Computed values

compound	space group	case	functional	remark	result	experiment
InAlO3	P63/mmc	-0.5% uniaxial strain along [0001]	r²SCAN	-	mean electronic dielectric constant ε∞ 3.633; polarization-averaged long-wavelength refractive index 1.906; birefringence Δn (ne − no) -0.063	-
TaCrS4	Cmmm, orthorhombic	-	MACE-MPA-0 (machine-learned potential)	-	volume 19 Å³/atom	-
PtSi	Fm-3m, cubic	under 12 GPa	GGA-PBEsol	-	ρ 12.57 g cm⁻³; average distance from each atom to its closest neighbor 2.452 Å; shortest Pt nearest-neighbor distance 2.452 Å	PtSi (orthorhombic, Pnma) at ambient pressure: density 12.4 g/cm³ (298 K)
InHf3N4	Pm-3m, cubic	-	SevenNet-l3i5 (machine-learned potential)	-	longitudinal wave speed cL in a polycrystal 5.801 km s⁻¹; shear sound speed (polycrystalline) 2.868 km s⁻¹; Debye characteristic temperature from elastic data 418.0 K	-
rock-salt NaBr	Fm-3m	-1.2% biaxial strain in the (001) plane	PBE+D3(BJ)	-	static dielectric constant κ 6	unstrained NaBr (Fm-3m): static permittivity 6.4 (table mostly at 300 K)
Zn2MgTe3	Imm2, orthorhombic	+1% isotropic strain within the (001) plane	r²SCAN	-	maximum first-shell bond length around magnesium 2.806 Å; (001) out-of-plane strain -1.167 %	-
Al4PAs3	Pc	-	MACE-MPA-0 (machine-learned potential)	-	ΔHf -0.5 eV/atom	-
cubic TiC	-	-	GGA-PBEsol	-	C44 174.0 GPa; ν_VRH 0.212; longitudinal wave speed cL in a polycrystal 10.18 km s⁻¹; shear sound speed (polycrystalline) 6.155 km s⁻¹; Debye characteristic temperature from elastic data 943.3 K	C44 175 GPa (NaCl structure), Poisson's ratio 0.19 (ceramic, 298 K, hot-pressed, pulse echo overlap), longitudinal speed of sound 10.03 km/s (298 K), transverse speed of sound 6.1 km/s (ceramic, 96% dense, pulse-echo ultrasonic), Debye temperature 935 K (single crystal, 295 K, from elastic constants, ultrasonic coherent pulse/cw velocities along [110])
Fe2SrP4O14	P-1, triclinic	+3% (001) biaxial strain, out-of-plane dimension fixed	GGA-PBEsol	not the ground state	magnetic moment 0.5 μ_B/atom	-
zinc-blende CdS	F-43m	+0.75% uniaxial strain along [111]	PET-OMat-S (machine-learned potential)	-	strain energy per atom 0.330 meV/atom; uniaxial tensile stress (negative in compression) 0.530 GPa	-
WSSe	-	nanosheet, in-plane εxx = εyy = +3.2%	GFN1-xTB (tight binding)	-	electron effective mass 0.39 m_e	-
Al2GaInP4	Pm, monoclinic	-	r²SCAN	-	min. P–1NN distance 2.352 Å; maximum first-shell bond length around phosphorus 2.552 Å	-
wurtzite GaAs	-	-	PBEsol0	-	calculated VBM–CBM gap 1.8 eV	GaAs (F-43m): band gap 1.42 eV (298 K, direct)
SnWO5	Pmc21	-	GGA-PBEsol	-	electron effective mass 1.28 m_e	-
Fe2Ni	Fm-3m, cubic	-	revPBE	-	magnetic moment 2.1 μ_B/atom	-
CaMg2Sb2	P-3m1	on the lattice of CaMg2Bi2	WC	-	calculated VBM–CBM gap 0.7 eV	-
TiZrPtS6	-	nanosheet, in-plane εxx = εyy = +0.75%	r²SCAN	-	orientationally averaged effective hole mass (harmonic average) 0.474 m_e; strain energy per atom 0.874 meV/atom; mean in-plane stress (σxx + σyy)/2 (negative in compression) 0.628 N/m	-
Zr2PbBaO6	Pmm2, orthorhombic	-	GGA-PBE	-	calculated minimum direct band gap 3.632 eV	-
Hf3Zr2N5	R-3m	-1% uniaxial strain along [1-100]	r²SCAN	-	c-axis length 39.62 Å; ρ 11.20 g cm⁻³; average distance from each atom to its closest neighbor 2.238 Å; min. Zr–1NN distance 2.306 Å; maximum first-shell bond length around zirconium 2.324 Å; ⟨ε⊥⟩ 0.291 %	-
Sn2Cr2Ni	Pnma, orthorhombic	-	GGA-PBE	-	lattice constant a 7.513 Å; lattice parameter b 5.382 Å; c-axis length 8.454 Å	-
HfAl2CdO6	P-3m1, trigonal	-1.5% isotropic strain within the (0001) plane	r²SCAN	-	calculated minimum direct band gap 2.268 eV	-
RhZnCoO4	P4_122, tetragonal	-	PBE+U	-	lattice constant a 6.070 Å; c-axis length 8.517 Å	-
orthorhombic MgGeN2	Pna2_1, orthorhombic	-	PET-OMat-S+D3(BJ) (machine-learned potential)	-	ΔHf -0.7 eV/atom	-
PtPdGeSi	Pm, monoclinic	-	GGA-PBE	-	DOS(EF) 0.256 states/eV per atom	-